Calculated properties

With MS2, we obtain for MoCoSi (F-43m, cubic) (lattice parameters set to HfCoSi values) (remark: doubtful) a degree of spin polarisation around EF of 88.20 %. With DFT-PBEsol, we obtain for HfNiGeSi (Pm, monoclinic) (biaxially strained by -2.4% in the (001) plane) a D(E) averaged from about 0.2 eV below to about 0.2 eV above EF of 0.531 states/eV per atom and a mean in-plane stress (negative in compression) of -5.071 GPa. Calculations on ZnSnN2 (R-3m, rhombohedral) with DFT-PBEsol yield a density ρ of 7.940 g/cm^3, a mean nearest-neighbour (NN) spacing of 2.218 Å, a lattice parameter along the a axis of 3.160 Å, a lattice parameter c of 15.39 Å and an average nearest-neighbor distance at the 6-coordinate Sn site of 2.205 Å. With rev-vdW-DF2, we obtain for WMoO6 (P21/m, monoclinic) (biaxially strained by +1% in the (001) plane) an electron effective mass of 0.60 m₀. Calculations on AuGaS2 (P-6m2, hexagonal) with PBE+D3(BJ) (remark: without LO-TO splitting) yield a highest-frequency Γ mode without LO–TO splitting of 317 1/cm. With DFT-HSE06, we obtain for V3S4Se2 (P-3m1, trigonal) (lattice parameters set to Sn3S4Se2 values) a largest single-site spin moment (m_max) of 1.708 μB. With MACE-MPA-0 (machine-learned potential), we obtain for 211 MAX phase V2AlC a formation energy of -0.5 eV atom⁻¹. In the lab, it shows a formation enthalpy of -188.3 kJ/mol (298 K, from measured equilibrium temperature). Calculations on Mn2FeCo3Ni6 (Pmm2, orthorhombic) (biaxially strained by +0.8% in the (001) plane) with DFT-PBE yield a net magnetic moment μ of 1.4 μB per atom. With SCAN, we obtain for SrZrSe3 (P63/mmc, hexagonal) (remark: doubtful) a D(E) averaged from about 0.2 eV below to about 0.2 eV above EF of 0.095 states/eV per atom. With PBE+U, we obtain for FeAlBO4 (Pnma, orthorhombic) a largest single-site spin moment (m_max) of 3.750 μB. Calculations on LiBiWO6 (Imma, orthorhombic) with PET-MAD-S 1.6+D3(BJ) (machine-learned potential) yield a G_VRH of 70.76 GPa, an E_VRH of 171.4 GPa, a Poisson's ratio (Voigt–Reuss–Hill average) of 0.211, a longitudinal wave velocity of the polycrystalline aggregate of 5.759 km s⁻¹, a vt (polycrystal) of 3.486 km s⁻¹ and a Debye temperature from elastic wave velocities of 458.0 K. Calculations on InGaSb2 (P3m1, trigonal) (P = 2 GPa) with DFT-PBE yield a calculated E_gap of 0.0 eV. In experiments on Ga0.5In0.5Sb (alloy, F-43m) at ambient pressure, the band gap is 0.43 eV. Calculations on MnZn3 (P4/mmm, tetragonal) with DFT-PBEsol yield a D(E) averaged from about 0.4 eV below to about 0.4 eV above EF of 0.439 states/eV per atom and a largest single-site spin moment (m_max) of 2.870 μB. Experimentally, MnZn3 (α) has an ordered moment of 2.5 μB (for Mn, neutron diffraction). With DFT (LDA), we obtain for 1T-CrS2 (remark: doubtful: the cells may be in different spin or electronic states, so their differences needn't come from the stated change) a net magnetic moment μ of 0.7 μB per atom. With GFN1-xTB (tight binding), we obtain for B3 AgBr (biaxially strained by +0.5% in the (001) plane) an electron effective mass of 0.67 m₀. In experiments on unstrained AgBr (Fm-3m), the electron mass is 0.287 m_e (polaron). Calculations on Ca2HfRuO6 (I4/m, tetragonal) with DFT-PBEsol yield a D(E) averaged from about 0.2 eV below to about 0.2 eV above EF of 0.281 states/eV per atom, a degree of spin polarisation around EF of -97.34 % and a largest single-site spin moment (m_max) of 1.385 μB. With rev-vdW-DF2, we obtain for rock-salt SrO (Fm-3m, cubic) a density ρ of 4.996 g/cm^3, a mean nearest-neighbour (NN) spacing of 2.582 Å, a lattice parameter along the a axis of 5.165 Å and an average nearest-neighbor distance at the 4-coordinate Sr site of 2.582 Å. In the lab, SrO (Fm-3m) shows a density of 4.99 g/cm³ (cubic, single crystal, 300 K) and a = 5.156 Å (cubic). Calculations on KLaHf2O6 (Amm2, orthorhombic) with revPBE yield a reciprocal of the direction-averaged inverse hole effective mass of 1.448 m₀. With DFT-PBE, we obtain for HfZrGe2O8 (I-4, tetragonal) (biaxially strained by -1% in the (001) plane) a lattice strain Δd/d0 of the (001) planes of 0.908 %. Calculations on Ba3HfSn2O9 (Cmmm) with DFT-r2SCAN yield an electron effective mass of 0.32 m₀. Calculations on MgCo6Ge6 (P6/mmm, hexagonal) with DFT-PBE yield a D(E) averaged from about 0.4 eV below to about 0.4 eV above EF of 0.601 states/eV per atom. Calculations on KMgSb (P4/nmm) (-4.5% biaxial strain in the (001) plane) with rSCAN yield an electron effective mass of 0.18 m₀. With PBE+D3(BJ), we obtain for W3MoS3Se5 (Cm, monoclinic) (biaxially strained by -0.8% in the (100) plane) an elastic strain energy of 2.042 meV per atom and a mean in-plane stress (negative in compression) of -2.084 GPa. Calculations on PtAuAg2Zn4 (Pmmm, orthorhombic) with RPBE (remark: doubtful: it includes the strain energy of another functional's geometry) yield a formation energy of -0.2 eV atom⁻¹. With optB88-vdW, we obtain for Hf2Ta3V2C7 (R3m) (remark: doubtful: it includes the strain energy of another functional's geometry) a formation energy of -0.7 eV atom⁻¹. With DFT-PBEsol, we obtain for Mo2PtCo (P3m1, trigonal) a D(E) averaged from about 0.2 eV below to about 0.2 eV above EF of 0.986 states/eV per atom, a mean Fermi speed of 3.325 10⁵ m/s, a degree of spin polarisation around EF of -7.49 % and a largest single-site spin moment (m_max) of 0.736 μB. With MACE-MPA-0+D3(BJ) (machine-learned potential), we obtain for Ca2TiPtO6 (C2/m, monoclinic) a lowest zone-centre optic mode frequency (negative when imaginary) of -177.4 1/cm. With DFT (LDA), we obtain for VZn2Al (P4/mmm, tetragonal) (biaxially strained by -1% in the (100) plane) (remark: without LO-TO splitting) a highest-frequency Γ mode without LO–TO splitting of 360 1/cm. Calculations on MoO2 (Fm-3m, cubic) with DFT-HSE06 yield a largest single-site spin moment (m_max) of 1.917 μB. Calculations on VHfTaC3 (P-3m1, trigonal) (P-3m1-ordered, unlike-pair fraction 0%) with DFT-PBEsol (remark: doubtful: it includes the strain energy of another functional's geometry) yield an E_rel (reference: P-3m1 ordering, 33% unlike pairs) of 19.06 meV per atom. Calculations on CsCl-type CsBr with DFT-PBEsol yield an atomic volume of 38 Å³ per atom. With DFT (LDA), we obtain for GaAlN2 (Cm) (+0.5% uniaxial strain along [010]) a reciprocal of the direction-averaged inverse hole effective mass of 0.596 m₀.